Simulation summary

When BN (P63/mmc) is calculated with DFT (PBE), the theoretical minimum direct energy gap is 5.255 eV. Measurements on BN (hexagonal (layered), P63/mmc) find a smallest direct gap of 6.42 eV (film, 300 K, photocurrent excitation spectroscopy). When ScGaTa2O8 (Imm2) is calculated with rev-vdW-DF2, the theoretical minimum direct energy gap is 2.351 eV. When Nb2O5 (Pbam) ((010) in-plane biaxial strain of +1.5%, no out-of-plane cell relaxation) is calculated with HSE06@PBE, the theoretical minimum direct energy gap is 4.334 eV. In the lab, unstrained Nb2O5 (orthorhombic T-phase, Pbam) shows a band gap of 3.42 eV (powder, UV-vis spectroscopy). We ran WC on an atomically thin sheet of WSSe (fixed TiSSe cell) and found that its theoretical minimum direct energy gap is 1.288 eV.